Ba2FeCoO6 in Fm-3m by MACE-MPA-0 (machine-learned potential) → average volume per atom 12.9 Å^3/atom
C4H3BrN2 in P21/c by rVV10 → average volume per atom 12.1 Å^3/atom [lab value: volume = 12.61 Å³/atom (193 K, diffraction)]
Y2Ni3SnGe4 in P-4m2 by r2SCAN+rVV10 → average volume per atom 17.0 Å^3/atom
PdO2F2 in P-1, at p = 0.5 GPa by rev-vdW-DF2 → average volume per atom 12.6 Å^3/atom
Cs2CdF4 in I4/mmm by r2SCAN+rVV10 → average volume per atom 20.6 Å^3/atom
WAs in Cmcm by r2SCAN+SOC → average volume per atom 15.9 Å^3/atom
TiMoS2Se2 in P3m1, [11-20] axis strained uniaxially by +1.5% by r2SCAN+D3(BJ) → average volume per atom 20.0 Å^3/atom
W3Mo4 in Fmm2 by DFT (r2SCAN) → average volume per atom 15.8 Å^3/atom
TiMoN2 in R-3m by DFT (PBEsol) → average volume per atom 9.5 Å^3/atom
La4PdO8 in Cmmm by hybrid DFT (HSE06) → average volume per atom 14.2 Å^3/atom
Hf5WCo4 in P4/mmm by hybrid DFT (HSE06) → average volume per atom 16.9 Å^3/atom
CaCrMoO6 in Cm by DFT (PBEsol) → average volume per atom 14.8 Å^3/atom
Pb4Ge7C5 in Pm, at 10 GPa by PET-MAD-S 1.6 (machine-learned potential) → average volume per atom 17.2 Å^3/atom
Na5CuN2 in I4/mmm, [001] axis strained uniaxially by +0.5% by mBEEF → average volume per atom 22.6 Å^3/atom
MgSc2Ni in P4/mmm by DFT (r2SCAN) → average volume per atom 19.7 Å^3/atom
ZnY2GeN4 in I-42m by SevenNet-0 (machine-learned potential) → average volume per atom 15.3 Å^3/atom
WTi3S4Se4 in R3m by SevenNet-l3i5 (machine-learned potential) → average volume per atom 21.0 Å^3/atom
C6H8N2O2 in P21/c, at 0.5 GPa by r2SCAN+D3(BJ)-ATM → average volume per atom 8.2 Å^3/atom [lab value: C6H8N2O2 (P21/c) at ambient pressure: volume = 9.13 Å³/atom (100 K, diffraction)]
Al5GaSb5As in P1 by r2SCAN+D4+SOC → average volume per atom 27.9 Å^3/atom
LaClAt2 in R3m by HSE06+D3 → average volume per atom 40.0 Å^3/atom
Ca2GaNbO6 in I4/m by DFT (PBEsol) → average volume per atom 11.5 Å^3/atom
NaInHfF6 in P312 by DFT (PBEsol) → average volume per atom 18.1 Å^3/atom
Ag5Al2 in P-1 by DFT (r2SCAN) → average volume per atom 16.6 Å^3/atom
C5H10N2O7P2 in P-1, at p = 4 GPa by r2SCAN+D4 → average volume per atom 7.9 Å^3/atom [lab value: C5H10N2O7P2 (P-1) at ambient pressure: volume = 9.14 Å³/atom (298 K, diffraction)]